{"formula": "tetragonal MnBaGe2", "sg": "I4/mmm, #139", "xc": "PBEsol", "density of states within about 0.2 eV of the Fermi level [states/eV per atom]": 0.722, "largest spin moment on one atom [μB]": 2.534}
{"formula": "rhombohedral Tl2MgN2", "sg": "R-3m, #166", "xc": "LDA", "computed band gap [eV]": 0.00}
{"formula": "trigonal NiCoRuSi6", "sg": "P3m1, #156", "case": "+1.5% biaxial strain in (0001), no Poisson relaxation", "xc": "r2SCAN", "computed band gap [eV]": 0.00}
{"formula": "In2AlP2Sb", "sg": "Imm2", "case": "+1.5% biaxial strain in the (100) plane", "xc": "PBE", "energy relative to the unstrained cell [meV/atom]": 4.120, "mean in-plane stress, positive in tension [GPa]": 1.584}
{"formula": "AlScTa2O8", "sg": "P2", "xc": "revPBE", "computed smallest direct gap [eV]": 3.890}
{"formula": "HfZrTa2Si4", "sg": "Pmm2", "xc": "r2SCAN", "density [g/cm³]": 9.137, "mean distance to the nearest neighbour [Å]": 2.622, "lattice constant a [Å]": 3.665, "lattice constant b [Å]": 7.499, "lattice constant c [Å]": 4.919, "mean distance from the Ta site to its 10 nearest neighbours [Å]": 2.802}
{"formula": "zinc-blende ZnS", "sg": "F-43m, #216", "case": "uniaxially strained by -0.8% along [001]", "xc": "PET-OMAD-S (machine-learned potential)", "volume [Å³/atom]": 19.2, "observed": "unstrained ZnS (F-43m): volume 19.78 Å³/atom (diffraction)"}
{"formula": "germanium phosphide (GeP)", "case": "two-dimensional crystal, under an in-plane biaxial strain of -1.2%", "xc": "HSE06@PBE", "electron affinity [eV]": 3.58}
{"formula": "monoclinic Mn3Nb3Li4Te2O16", "sg": "Cm, #8", "case": "uniaxially strained by +2.4% along [010]", "xc": "HSE06", "remark": "not the ground state", "largest spin moment on one atom [μB]": 4.153}
{"formula": "rhombohedral GeSi7", "sg": "R3, #146", "case": "+2.4% biaxial strain parallel to (0001)", "xc": "PET-OMat-S (machine-learned potential)", "energy relative to the unstrained cell [meV/atom]": 10.47, "mean in-plane stress, positive in tension [GPa]": 3.546}
{"formula": "monoclinic IrRu2HfO8", "sg": "P2/m, #10", "xc": "SevenNet-l3i5 (machine-learned potential)", "remark": "without LO-TO splitting", "top optical phonon [cm-1]": 742}
{"formula": "GeSiCSn", "sg": "Pmm2", "xc": "optB88-vdW", "volume [Å³/atom]": 19.0}